Simulation summary

Crystal & Space group & System & measured & Method & Remark & Result \\
\hline
ordered Ga0.4Al0.6P0.6As0.4 & R3m, #160 & +2.25% [0001] uniaxial strain & - & GFN1-xTB (tight binding) & - & energy relative to the unstrained cell 3.788 meV/atom; uniaxial stress, positive in tension 2.439 GPa \\
ordered Mg0.5Zn0.5Se & R3m, #160 & external pressure of 1.5 GPa & - & HSE06@PBE & - & calculated band gap 2.75 eV \\
Ru2Si & Pnma, #62 & -1% isotropic strain within the (100) plane & unstrained Ru2Si (Pnma): density 9.749 g/cm³ (X-ray) & r2SCAN & - & lattice constant a 5.321 Å; lattice constant b 3.967 Å; lattice constant c 7.315 Å; density 9.904 g/cm³; mean distance to the nearest neighbour 2.428 Å; shortest distance from Ru to its first shell of neighbours 2.420 Å \\
NdLaAl2Si2 & Imm2, #44 & - & - & PET-OMat-S (machine-learned potential) & - & bulk modulus 80 GPa \\
Pt3SSe5 & P3m1 & - & - & PBE+D3(BJ) & - & lattice constant a 3.740 Å; lattice constant c 14.35 Å; density 9.665 g/cm³; mean distance to the nearest neighbour 2.501 Å \\
Ta3Nb2VN6 & P-6 & -1% uniaxial strain along [0001] & - & PET-OMAD-S (machine-learned potential) & - & energy relative to the unstrained cell 1.928 meV/atom; uniaxial stress, positive in tension -5.615 GPa \\
GaAl2Sb2As & P3m1, #156 & +1% isotropic strain within the (10-10) plane & - & PBE & - & energy relative to the unstrained cell 1.592 meV/atom; mean in-plane stress, positive in tension 0.919 GPa \\
BaHg & Pm-3m, #221 & +1% isotropic strain within the (001) plane & - & PBE+D4 & - & volume 36.1 Å³ per atom \\
Y3ScAu4 & Im-3m, #229 & - & - & PET-OMat-S (machine-learned potential) & - & shear modulus (Hill average) 25.96 GPa; Young's modulus (Hill average) 70.71 GPa; elastic constant C11 110.2 GPa; elastic constant C12 73.14 GPa; elastic constant C44 32.50 GPa \\
SiGe & Imm2 & - & Si0.5Ge0.5 (diamond-type random alloy, Fd-3m): highest zone-centre phonon 490 cm⁻¹ (film, 300 K, Raman scattering) & SevenNet-0 (machine-learned potential) & without LO-TO splitting & highest zone-center phonon 382 cm⁻¹ \\
CaTiCo10 & P6/mmm, #191 & - & - & PBEsol & doubtful & density of states within about 0.4 eV of the Fermi level 1.388 states/eV per atom; spin polarisation near the Fermi level -64.68 %; largest spin moment on one atom 1.630 μB \\
ZrWVC3 & P3m1, #156 & - & - & r2SCAN & doubtful: it includes the strain energy of another functional's geometry & formation energy -0.46 eV per atom \\
ordered W0.75Mo0.25S1.75Te0.25 & - & atomically thin sheet, -2.4% equibiaxial in-plane strain & - & HSE06@PBE & doubtful & ionization energy 5.40 eV \\
In2Ga2As3Bi & P3m1, #156 & - & - & vdW-DF-cx & - & formation energy -0.10 eV per atom \\
cubic In2Ge2O7 & - & +2.4% [111] uniaxial strain & unstrained In2Ge2O7 (C2/m): volume 12.54 Å³/atom (diffraction) & MACE-MPA-0 (machine-learned potential) & - & volume 11.0 Å³ per atom \\
B2 AgF & - & +1% isotropic strain within the (001) plane & - & PBEsol & - & lowest optical phonon at the zone centre (negative if imaginary) 143.0 cm⁻¹ \\